Computed values

GaNi2Cd (space group P4/mmm, No. 123), on the lattice of MgNi2Ga | PBEsol | resistivity from phonons at 300 K (in the basal plane) 7.708 μΩ cm | resistivity from phonons at 300 K (along c) 10.00 μΩ cm | electron-phonon coupling constant λ 0.320 | electrons' mean free path at 300 K 11.37 nm
Ru2CrV (space group P4/mmm, No. 123) | PBEsol+SOC | calculated band gap 0.00 eV
rhombohedral barium bismuth oxide, -1.6% uniaxial strain along [0001] | PBEsol | volume 16.3 Å³ per atom [lab value: unstrained BaBiO3 (R-3): volume = 16.58 Å³/atom (diffraction)]
GaAlN2 (space group P-4m2, No. 115) | PET-MAD-S 1.6 (machine-learned potential) | mean lattice thermal conductivity at 300 K 116.6 W/(m K) | lattice thermal conductivity across the c axis at 300 K 134.7 W/(m K) | lattice thermal conductivity along the c axis at 300 K 80.48 W/(m K) | mean lattice thermal conductivity at 300 K with a single isotope of each element 126.3 W/(m K)
gamma-TaNO, -4.5% uniaxial strain along [001] | r2SCAN+D3(BJ) | energy relative to the unstrained cell 24.74 meV/atom | uniaxial stress, positive in tension -12.40 GPa
NaSnAs (space group P3m1) | PET-OMat-S+D3(BJ) (machine-learned potential) | elastic constant C44 18.04 GPa | Poisson's ratio (Hill average) 0.219 | longitudinal speed of sound in a polycrystal 3.635 km/s | transverse speed of sound in a polycrystal 2.180 km/s | elastic Debye temperature 240.9 K
MgBa4S5 (space group R-3m, No. 166), on the lattice of Ba4MgSe5 | mBEEF | calculated band gap 2.97 eV
Al3Ru (space group P-3m1, No. 164) | r²SCAN | resistivity at 300 K 13.1 μΩ cm
HgSr2As2 (space group Cmc2_1, No. 36) | r2SCAN+D4+SOC (remark: doubtful: it includes the strain energy of another functional's geometry) | formation energy -1.08 eV per atom
Sn2MgPb2S5 (space group R-3m, No. 166) | HSE06 | volume 24.0 Å³ per atom
ZnInMgSr (space group R3m, No. 160) | AM05 | formation energy -0.18 eV per atom
Zn2PtBaSi (space group I4mm, No. 107) | optB88-vdW | volume 21.1 Å³ per atom